Computed values

Calculations on ordered Hf0.25Ti0.75Se2 (space group P-43m) with r²SCAN yield a volume of 21.8 Å³/atom.
Calculations on AlGa3In2N6 (space group P3m1) (+1.6% biaxial strain parallel to (11-20), zero out-of-plane strain) with PET-MAD-S 1.6 (machine-learned potential) yield an energy relative to the unstrained cell of 8.092 meV/atom and a mean in-plane stress, positive in tension of 6.246 GPa.
With PET-OMAD-S (machine-learned potential), we obtain for ordered Hf0.5Zr0.5Si (space group Pmc2_1) a volume of 17.0 Å³/atom.
Calculations on cubic AlN (space group F-43m) with r²SCAN+D3(BJ) yield a theoretical smallest direct gap of 4.968 eV. As measured, AlN (F-43m) has a smallest direct gap of 5.93 eV (film, spectroscopic ellipsometry).
With PBE, we obtain for MoSiC2 (space group P63mc) (+1% biaxial strain in the (0001) plane) (remark: doubtful: the average over energy may be far from the value at the Fermi level itself, and can even change the other way) a density of states within about 0.2 eV of the Fermi level of 0.343 states/eV per atom.
Calculations on Rh2ZnO4 (space group Fd-3m) with PET-OMat-S+D3(BJ) (machine-learned potential) yield a volume of 11.2 Å³/atom. When it is measured, the volume is 11.12 Å³/atom (diffraction).
Calculations on a freestanding sheet of GaS (lattice parameters set to GaSe values) with CHGNet 0.3.0+D3(BJ) (machine-learned potential) (remark: without LO-TO splitting) yield a highest zone-center phonon of 235 cm-1.
With PBE0@PBE, we obtain for ordered InTe0.5Se0.5 (space group Cm) a theoretical band gap of 1.29 eV.
With r²SCAN, we obtain for ordered Cs0.5Rb0.5GeBr3 (space group Pm) an electron effective mass of 0.63 m_e.
With PET-MAD-S 1.6 (machine-learned potential), we obtain for a sheet of W2MoS3Se3 (+2% biaxial strain in its plane) an energy relative to the unstrained cell of 12.08 meV/atom and a mean in-plane stress, positive in tension of 3.045 N/m.
With PBE, we obtain for Sb3AgSn (space group Cm) a lowest optical phonon at the zone centre (negative if imaginary) of -45.23 cm⁻¹.
Calculations on In2GaP2Sb (space group P3m1) with WC yield a formation energy of -0.09 eV/atom.
Calculations on Zn2HgBeTe4 (space group C2) (+2.4% biaxial strain parallel to (001), zero out-of-plane strain) with PBE+D3(BJ) yield a theoretical band gap of 0.82 eV.
With PBE+D3(BJ), we obtain for Mo3NbS8 (space group Imm2) (+2.4% isotropic strain within the (010) plane) a theoretical band gap of 0.00 eV.
Calculations on GeSi2N4 (space group Pm) (ε_[100] = -3%, uniaxial) with GFN1-xTB (tight binding) yield a theoretical band gap of 3.65 eV.
With r²SCAN, we obtain for PbFCl-type BaFBr a hole mass (harmonic mean over directions) of 1.131 m_e.